First-principles data

Calculations on GaBPSb in No. 156 with PBEsol (remark: doubtful) yield a one-third of the trace of the high-frequency dielectric tensor of 11.45, an orientation-averaged phonon thermal conductivity at 300 K of 67.11 W/mK, a κ_L perpendicular to c at 300 K of 73.26 W/mK, a c-axis component of the lattice thermal conductivity tensor at 300 K of 54.80 W/mK, an average κ_L at 300 K (isotopically pure) of 70.87 W/mK and an isotropically averaged refractive index n(λ → ∞) of 3.384.

With PBEsol, we obtain for Zn2STe in No. 160 (uniaxial ε_[0001] = -1.5%, ε_⊥ = 0) a mean nearest-neighbour (NN) spacing of 2.385 Å, a minimum first-shell distance around Zn of 2.291 Å and a maximum first-shell bond length around zinc of 2.603 Å.

Calculations on alpha-quartz SiO2 in No. 152 (+0.5% isotropic strain within the (0001) plane) with non-SCC DFTB (tight binding) yield a strain energy per atom of 0.152 meV per atom and an average in-plane normal stress (+ tensile, − compressive) of 0.381 GPa.

With PET-MAD-S 1.6 (machine-learned potential), we obtain for Lu in P63/mmc (at 2 GPa) a volume of 27 Å3/atom. In the lab, Lu (P63/mmc) at ambient pressure shows a volume of 29.50 Å³/atom (diffraction).